orthorhombic Be3Li2K2F10 (space group P2_12_12, #18) | r2SCAN+rVV10 | density ρ 2.02 g/cm^3 | formation energy with respect to competing phases 49 meV/atom | cohesive energy per atom 4.85 eV/atom
RbBaP (space group Pnma) | r2SCAN+rVV10 | electron Fröhlich coupling constant α 1.08 | large electron polaron binding energy 28.3 meV | mean longitudinal optical phonon energy ħω_LO 26 meV | total (electronic + ionic) dielectric constant used for polaron modeling 12.5
tetragonal Ni2CaSi2 (space group I4/mmm, #139) | r2SCAN, for the best-conducting or the mean polarisation (remark: above a zero of ε1 at 3.75 eV that is too damped to count) | lowest plasmon energy for the electric field along the most conductive direction or averaged over directions 16.31 eV
monoclinic Cr2GaRbO8 (space group C2/m, #12), temperature: 300 | r2SCAN meta-GGA | ratio of maximum to minimum directional lattice thermal conductivity at room temperature from the Boltzmann transport equation with the r2SCAN functional 2.96 | proportion of the phonon thermal conductivity due to interband tunnelling at room temperature in r2SCAN 25 % | relative weight of four-phonon processes in the scattering of heat-conducting phonons at room temperature (r2SCAN Boltzmann transport) 29 %
tetragonal PdLiH (space group P4/mmm, #123) | r2SCAN meta-GGA | r2SCAN resistivity of a square wire of width 8 nm at room temperature 8.2 μΩ-cm
hexagonal Mg3N (space group P6_3/mmc, #194) | DFT (PBEsol) | electron-phonon resistivity at 300 K 13.2 μΩ-cm
α-ditantalum carbide (space group P-3m1, #164) | r2SCAN meta-GGA | thermal pressure coefficient at room temperature (r2SCAN) 3.55 MPa/K
tetragonal Ti4CaBa3O12 (space group I4mm, #107) | r2SCAN meta-GGA | density ρ 5.42 g/cm^3 | formation energy with respect to competing phases 23 meV/atom | cohesive energy per atom 6.45 eV/atom
AlTaO4 (space group Pbcn) | r2SCAN+rVV10 | E_form -3.27 eV/atom
monoclinic AcKSiSe4 (space group P2_1, #4) | r2SCAN+rVV10 | volume per atom 29.6 Å^3/atom
Ni2In-type strontium dihydride | r2SCAN's bands with HSE06's correction to the gap (with spin-orbit coupling) | computed E_g^SOC 2.17 eV
tetragonal tin monophosphide | anisotropic Eliashberg theory in PBEsol | superconducting critical temperature T_c (anisotropic Migdal–Eliashberg) 0.1 K [experimental value: SnP (Fm-3m): superconducting temperature = 2.8 K]
triclinic Hf3Cl10 (space group P-1, #2) | DFT (PBEsol) | density ρ 3.51 g/cm^3
monoclinic Ta2N3 (space group C2/m, #12) | r2SCAN meta-GGA | density ρ 11.18 g/cm^3 | cohesive energy per atom 7.19 eV/atom | electronic density of states at the Fermi level N(E_F) 0.243 per eV per atom
rhombohedral bismuth zinc titanate (space group R3, #146) | HSE06 hybrid DFT | computed direct gap E_g^dir 4.32 eV | density ρ 8.06 g/cm^3
orthorhombic Au3K2 (space group Immm, #71) | r2SCAN meta-GGA | E_form -0.37 eV/atom